r2SCAN predicts that Sc2SeS2 in Immm has a shear modulus of 38 GPa and an elastic modulus (E) of 94 GPa. r²SCAN+U+rVV10 gives rocksalt NiO a shear modulus of 110 GPa and an elastic modulus (E) of 283 GPa. When it is measured, the shear modulus is 90.77 GPa (single crystal, 298 K) and the Young's modulus is 231.9 GPa (single crystal, 298 K). r2SCAN gives tetragonal ordered WGe0.25Si1.75 in P4mm a shear modulus of 201 GPa and an elastic modulus (E) of 467 GPa. r2SCAN predicts that Li3Mn4FeNi3CuGe4 in P-43m has a shear modulus of 59 GPa and an elastic modulus (E) of 149 GPa. r²SCAN+rVV10 gives orthorhombic PdBi in Cmcm a shear modulus of 26 GPa and an elastic modulus (E) of 71 GPa. r2SCAN predicts that hexagonal LiIr2Sn3 in P6_3/mmc has a shear modulus of 54 GPa and an elastic modulus (E) of 143 GPa. r²SCAN+rVV10 predicts that tetragonal Hf2WTe2 in I4/mmm has a shear modulus of 33 GPa and an elastic modulus (E) of 85 GPa. r2SCAN predicts that rhombohedral ordered LiIn0.5Al0.5 in R-3m has a shear modulus of 33 GPa and an elastic modulus (E) of 80 GPa. r2SCAN predicts that cubic Os7Ga12Al12 in Pm-3 has a shear modulus of 55 GPa and an elastic modulus (E) of 148 GPa. r2SCAN predicts that HoRuGe in Pnma has a shear modulus of 51 GPa and an elastic modulus (E) of 137 GPa. r2SCAN gives hexagonal Ta3W2B12 in P6/mmm a shear modulus of 237 GPa and an elastic modulus (E) of 564 GPa. r2SCAN gives triclinic Zn8Si18O41(BO3)2 in P1 a shear modulus of 35 GPa and an elastic modulus (E) of 80 GPa.